Simulation summary

Hf₀.₅Zr₀.₅O₂ (polar orthorhombic Pca2₁) doped with La on 6.25% of the cation sublattice and charge-balanced by vacancies on 1.56% of O sites, (111) film at +1% biaxial strain, one quasi-random Hf15Zr15La2O63 cell, uniform polarization reversal with oxygen crossing the cation planes, through Pbcm by HSE06 on r²SCAN+rVV10 geometries => theoretical energy gap (at the transition state) 5.1 eV
the 180° domain wall on (010) in polar orthorhombic (Pca21) HfO2, with the tetragonal pattern kept and the polar layers shifted by half a cell, at -1% biaxial strain across the polar axis by HSE06 on r²SCAN+rVV10 geometries (remark: not checked against measurements) => theoretical energy gap (of a single domain, on the supercell's k-mesh) 6.1 eV, theoretical energy gap (with the walls, on the supercell's k-mesh) 6.1 eV, VBM energy measured from the VBM of a single domain 0.08 eV, ΔEc relative to a single domain 0.00 eV
antipolar orthorhombic (Pbca) HfO₂ doped with 3.12 cat.% Ca, charge-compensated by oxygen vacancies on 1.56% of the O sites, clamped to the polar phase's (001) plane at 0% biaxial strain, in its own lowest orientation, one quasi-random Hf31CaO63 cell by r²SCAN+rVV10 (remark: not checked against measurements) => theoretical energy gap (counting any defect levels) 4.3 eV
antipolar orthorhombic (Pbca) ZrO₂ co-doped with 6.25 cat.% Gd and 6.25 cat.% Nb, stress-free, one quasi-random Zr28Gd2Nb2O64 cell by HSE06 on r²SCAN+rVV10 geometries (remark: not checked against measurements; 4f levels left out) => theoretical energy gap (counting any defect levels) 4.7 eV
monolayer MoS2 on a polar monolayer of CuBiP2S6, 2×2 on 1×1 cells, the polar layer strained to fit, the polar layer's dipole away from MoS2, which lies on its side without the Cu by HSE06 on r²SCAN+rVV10 geometries (remark: not checked against measurements) => theoretical energy gap 2.1 eV
monoclinic (P21/c) HfO2 with La on 6.25% of the cation sites and compensating vacancies on 1.56% of the O sites, clamped to the polar phase's (001) plane at +2% biaxial strain, in its own lowest orientation, one quasi-random Hf30La2O63 cell by HSE06 on r²SCAN+rVV10 geometries (remark: not checked against measurements) => theoretical energy gap (counting any defect levels) 5.1 eV
wurtzite AlN with 16.7% Ca and 16.7% Si on the cation sublattice, (0001) film at +1% biaxial strain, one quasi-random Al32Ca8Si8N48 cell by HSE06 on r²SCAN+rVV10 geometries (remark: this method missed its lab check) => theoretical energy gap (counting any defect levels) 3.6 eV
wurtzite ZnO with Mg on 66.7% of the cation sites, (0001) film at +1% biaxial strain, one quasi-random Mg32Zn16O48 cell by HSE06 on r²SCAN+rVV10 geometries (remark: this method missed its lab check) => theoretical energy gap (counting any defect levels) 4.1 eV
a bilayer of α-In2Se3 (fourfold side up) on α-In2Se3 (fourfold side down) in AbBcA CaBbC stacking, sites lettered from the bottom, anions in capitals by optB86b-vdW (remark: not checked against measurements) => theoretical energy gap 0.5 eV
polar orthorhombic (Pca21) Hf0.5Zr0.5O2 with Ti on 6.25% of the cation sites, clamped to the polar phase's (001) plane at +3% biaxial strain, in its own lowest orientation, one quasi-random Hf15Zr15Ti2O64 cell by DFT (LDA) (remark: not checked against measurements) => theoretical energy gap (counting any defect levels) 3.1 eV
Pbcn-phase HfO₂ with Ba substituting 3.12% of the cations, compensated by O vacancies at 1.56% of O sites, clamped to the polar phase's (001) plane at 0% biaxial strain, in its own lowest orientation, one quasi-random Hf31BaO63 cell by HSE06 on r²SCAN+rVV10 geometries (remark: not checked against measurements) => theoretical energy gap (counting any defect levels) 5.6 eV
P42/nmc tetragonal HfO₂:N (3.12% of anion sites) with charge-compensating V_O (1.56% of O sites), stress-free, Hf32O61N2 cell by DFT-PBEsol (remark: not checked against measurements; the tetragonal cell is distorted, and is tetragonal only on average; the atoms moved further after the cell was relaxed, which leaves some stress) => theoretical energy gap (counting any defect levels) 3.9 eV
Zn-Si co-doped h-BN-like GaN (4.17% Zn, 4.17% Si of cation sites), constrained to be planar, stress-free, one quasi-random Ga44Zn2Si2N48 cell by HSE06 on r²SCAN+rVV10 geometries (remark: this method missed its lab check) => theoretical energy gap (counting any defect levels) 2.7 eV
(Mg, Si)-codoped GaN in the rocksalt structure (25% and 25% of cation sites, respectively), stress-free, one quasi-random Ga24Mg12Si12N48 cell by DFT-r2SCAN (remark: the same calculation in HSE06 missed its lab check) => theoretical energy gap (counting any defect levels) 2.4 eV
bilayer of GaSe-type In2SSe (Se-In-In-S from the bottom) on InSe in AbbA CaaC stacking, sites lettered from the bottom, anions in capitals, strained to a common lattice by HSE06 on r²SCAN+rVV10 geometries (remark: not checked against measurements) => theoretical energy gap 1.9 eV
SnS-type SnTe monolayer, at +2% biaxial strain, relaxed from a polar start by PBEsol with spin-orbit coupling (remark: not checked against measurements) => theoretical energy gap 0.6 eV
monoclinic (P21/c) ZrO₂ with Al on 12.5% and Ge on 6.25% of cation sites and compensating vacancies on 3.12% of O sites, stress-free, one quasi-random Zr26Al4Ge2O62 cell by HSE06 on r²SCAN+rVV10 geometries (remark: not checked against measurements) => theoretical energy gap (counting any defect levels) 5.0 eV
Pca2_1 HfO₂:V with 12.5% V and 3.12% charge-compensating vacancies, both on the cation sublattice, stress-free, one quasi-random Hf27V4O64 cell, uniform polarization reversal through the tetragonal structure by HSE06 on r²SCAN+rVV10 geometries (remark: the tetragonal structure is distorted) => theoretical energy gap (at the transition state) 3.3 eV
wurtzite Al0.67Sc0.33N with B on 16.7% of the cation sites, (0001) film at +1% biaxial strain, one quasi-random Al24Sc16B8N48 cell, uniform polarization reversal through the layered hexagonal structure by HSE06 on r²SCAN+rVV10 geometries => theoretical energy gap (at the transition state) 2.5 eV
antipolar orthorhombic (Pbca) Hf₀.₅Zr₀.₅O₂ doped with 3.12 cat.% Ca, charge-compensated by oxygen vacancies on 1.56% of the O sites, clamped to the polar phase's (001) plane at -3% biaxial strain, in its own lowest orientation, one quasi-random Zr16Hf15CaO63 cell by r²SCAN+rVV10 (remark: not checked against measurements) => theoretical energy gap (counting any defect levels) 4.3 eV
Ga₀.₇₅Sc₀.₂₅N in the flat-layer P6_3/mmc-type hexagonal structure (planarity imposed), 16.7% of cation sites occupied by Al, stress-free, one quasi-random Ga28Sc12Al8N48 cell by DFT (LDA) (remark: the same calculation in HSE06 missed its lab check) => theoretical energy gap (counting any defect levels) 2.0 eV
ZrO₂ (polar orthorhombic Pca2₁) doped with Sr on 3.12% of the cation sublattice and charge-balanced by vacancies on 1.56% of O sites, (001) film at -3% biaxial strain, one quasi-random Zr31SrO63 cell, lowest unconstrained path found for polarization reversal in 32 formula units by HSE06 on r²SCAN+rVV10 geometries => theoretical energy gap (at the transition state) 5.2 eV
perovskite LaLuO₃ by DD-PBE0 on r²SCAN+rVV10 geometries (remark: 4f levels left out) => theoretical energy gap 7.0 eV; vs measured: optical gap = 5.6 eV (at an unstated temperature, on a single crystal)
monoclinic P21/c HfO₂ with 6.25% cation-site Y doping and 1.56% of O sites vacant for charge compensation, stress-free, one quasi-random Hf30Y2O63 cell by HSE06 on r²SCAN+rVV10 geometries (remark: not checked against measurements) => theoretical energy gap (counting any defect levels) 5.1 eV
a 5-layer stack of MoS2 in AbA BcB AbA BaB CbC stacking, sites lettered from the bottom, anions in capitals by optB86b-vdW (remark: not checked against measurements) => theoretical energy gap 1.0 eV
perovskite CaTiO3 with 1 La for Ca and 1 N for O in 8 formula units, lowest arrangement found, stress-free, space group P1 by HSE06 on r²SCAN+rVV10 geometries (remark: not checked against measurements) => theoretical energy gap 3.2 eV
tetragonal (P42/nmc) Hf0.5Zr0.5O2 with La on 3.12% of the cation sites, Al on 3.12% of the cation sites and compensating vacancies on 1.56% of the O sites, stress-free, one quasi-random Hf15Zr15LaAlO63 cell by DFT-HSE06 (remark: not checked against measurements; the tetragonal cell is distorted, and is tetragonal only on average) => theoretical energy gap (counting any defect levels) 5.7 eV
8-formula-unit SrTiO₃ perovskite supercell with 1 Ge substituted for Ti, stress-free, space group R-3 by HSE06 on r²SCAN+rVV10 geometries (remark: not checked against measurements; its symmetry isn't settled) => theoretical energy gap 3.5 eV
(314̄0)-plane 180° domain wall of wz-InN, an IDB* with a kink every 3½ cells, whose step moves those kinks, at -4% biaxial strain across the polar axis by r²SCAN+rVV10 (remark: not checked against measurements; one structure has almost no gap; small changes of the gap are unreliable) => theoretical energy gap (of a single domain, on the supercell's k-mesh) 0.0 eV, theoretical energy gap (with the walls, on the supercell's k-mesh) 0.0 eV, VBM energy measured from the VBM of a single domain 0.01 eV, ΔEc relative to a single domain 0.01 eV
TiO₂:Al (rutile, 4 Al_Ti + 2 V_O in 12 f.u.), lowest arrangement found, stress-free, space group Pmma by HSE06 on r²SCAN+rVV10 geometries (remark: not checked against measurements) => theoretical energy gap 3.8 eV
sub-stoichiometric tetragonal ZrO₂ (P42/nmc) with 1.56% uncompensated vacancies on O sites, stress-free, Zr32O63 cell by DFT-PBEsol (remark: not checked against measurements) => theoretical energy gap (counting any defect levels) 1.2 eV
3-layer stack of H-MoTe2 in AbA BcB CbC stacking, sites lettered from the bottom, anions in capitals by HSE06 on r²SCAN+rVV10 geometries (remark: not checked against measurements) => theoretical energy gap 1.4 eV